Computed values

PBEsol run on Sr2NiI (P2_1/m) finished: density of electronic states g(E) within roughly 0.2 eV on either side of the Fermi level = 0.595 states/eV per atom
LDA run on Mg2Y6N (Fm-3m), ε_biax = -1.6% in the (001) plane finished: density of electronic states g(E) within roughly 0.2 eV on either side of the Fermi level = 1.244 states/eV per atom
HSE06 run on Os4Au5 (I4/mmm) finished: density of electronic states g(E) within roughly 0.2 eV on either side of the Fermi level = 0.588 states/eV per atom
optB88-vdW run on Ti2Al2C3 (C2/m), shear strain of +6.75% between the [001] and [010] directions finished: density of electronic states g(E) within roughly 0.2 eV on either side of the Fermi level = 0.371 states/eV per atom
r2SCAN run on CaPt2AlSn (P4/nmm), +2% uniaxial strain along [110] finished: density of electronic states g(E) within roughly 0.2 eV on either side of the Fermi level = 0.512 states/eV per atom, energy difference ΔE with respect to the unstrained lattice = 0.329 meV per atom, tension-positive uniaxial stress = 0.402 GPa
r2SCAN+rVV10 run on NiOBr (Pmmn), lattice parameters set to TiOBr values finished: density of electronic states g(E) within roughly 0.2 eV on either side of the Fermi level = 0.433 states/eV per atom, spin polarization near E_F = 98.03 %, Hill shear modulus = 18.25 GPa, Young's modulus E in the Hill approximation = 42.35 GPa, largest atomic spin magnetic moment = 1.081 μ_B, VRH Poisson's ratio = 0.160
HSE06 run on TiCo2Sn (P4/mmm), ε_biax = +1% in the (001) plane (remark: doubtful) finished: density of electronic states g(E) within roughly 0.2 eV on either side of the Fermi level = 0.145 states/eV per atom, spin polarization near E_F = 56.87 %, largest atomic spin magnetic moment = 1.552 μ_B [experiment: unstrained TiCo2Sn (Fm-3m): ordered moment = 1.03 μB (for Co, Moment per Co)]
LDA (VWN) run on In3As2Sb (P-3m1) finished: density of electronic states g(E) within roughly 0.2 eV on either side of the Fermi level = 0.496 states/eV per atom
HISS run on Hf6CO2 (P-31m) finished: density of electronic states g(E) within roughly 0.2 eV on either side of the Fermi level = 0.520 states/eV per atom
MS-PBEl run on Al2CoSn (P63/mmc) finished: density of electronic states g(E) within roughly 0.2 eV on either side of the Fermi level = 0.508 states/eV per atom
r2SCAN run on TiCo2IrSi5 (P3m1), ε_biax = +0.5% in the (0001) plane finished: density of electronic states g(E) within roughly 0.2 eV on either side of the Fermi level = 0.482 states/eV per atom, energy difference ΔE with respect to the unstrained lattice = 0.497 meV per atom, average in-plane stress (tensile positive) = 1.308 GPa
r2SCAN run on Sc2InS (R-3m) finished: density of electronic states g(E) within roughly 0.2 eV on either side of the Fermi level = 0.487 states/eV per atom, mean Fermi velocity ⟨v_F⟩ = 4.064 10⁵ m/s, Hill shear modulus = 46.45 GPa, Young's modulus E in the Hill approximation = 117.0 GPa, elastic constant C11 = 140.7 GPa, elastic constant C12 = 34.61 GPa
PBEsol run on C15 ZrCr2 (Fd-3m), (111) biaxial strain, ε_∥ = +3%, ε_⊥ = 0 finished: density of electronic states g(E) within roughly 0.2 eV on either side of the Fermi level = 0.686 states/eV per atom, energy difference ΔE with respect to the unstrained lattice = 31.85 meV per atom, average in-plane stress (tensile positive) = 11.19 GPa
PBEsol run on TiNb3CN3 (P3m1), ε_biax = +1.6% in the (0001) plane finished: density of electronic states g(E) within roughly 0.2 eV on either side of the Fermi level = 0.422 states/eV per atom, energy difference ΔE with respect to the unstrained lattice = 4.821 meV per atom, average in-plane stress (tensile positive) = 4.673 GPa
HSE06 run on Pd3SnSSe4 (P3m1) finished: density of electronic states g(E) within roughly 0.2 eV on either side of the Fermi level = 0.273 states/eV per atom
optPBE-vdW run on Pd5In (Cmmm), shear strain of +2.4% between the [010] and [100] directions finished: density of electronic states g(E) within roughly 0.2 eV on either side of the Fermi level = 0.901 states/eV per atom
PBEsol run on SmScSi (I4/mmm) finished: density of electronic states g(E) within roughly 0.2 eV on either side of the Fermi level = 4.101 states/eV per atom, spin polarization near E_F = 91.17 %, largest atomic spin magnetic moment = 5.472 μ_B
PBEsol run on Ag4Mg5Tl (P4/mmm), +4.5% biaxial strain in the (001) plane, other dimensions held finished: density of electronic states g(E) within roughly 0.2 eV on either side of the Fermi level = 0.317 states/eV per atom, average in-plane stress (tensile positive) = 4.734 GPa
HSE03 run on Pd2Pt2Al (I4/mmm) finished: density of electronic states g(E) within roughly 0.2 eV on either side of the Fermi level = 0.498 states/eV per atom
PBEsol run on YbMn2Sn2 (I4/mmm) (remark: not the ground state; 4f moments left out) finished: density of electronic states g(E) within roughly 0.2 eV on either side of the Fermi level = 0.691 states/eV per atom, spin polarization near E_F = -40.53 %, largest atomic spin magnetic moment = 2.548 μ_B
WC run on OsRhPtNi (Pmmm) finished: density of electronic states g(E) within roughly 0.2 eV on either side of the Fermi level = 1.427 states/eV per atom, mean Fermi velocity ⟨v_F⟩ = 3.179 10⁵ m/s
vdW-DF-C09 run on BaCu2Ga (R-3m) finished: density of electronic states g(E) within roughly 0.2 eV on either side of the Fermi level = 0.514 states/eV per atom, mean Fermi velocity ⟨v_F⟩ = 5.666 10⁵ m/s
r2SCAN+rVV10 run on Y4IrTe3 (Cmmm) finished: density of electronic states g(E) within roughly 0.2 eV on either side of the Fermi level = 0.661 states/eV per atom
MS2 run on CoIn (Pm-3m) finished: density of electronic states g(E) within roughly 0.2 eV on either side of the Fermi level = 0.641 states/eV per atom, mean Fermi velocity ⟨v_F⟩ = 5.035 10⁵ m/s, spin polarization near E_F = -35.52 %, largest atomic spin magnetic moment = 0.958 μ_B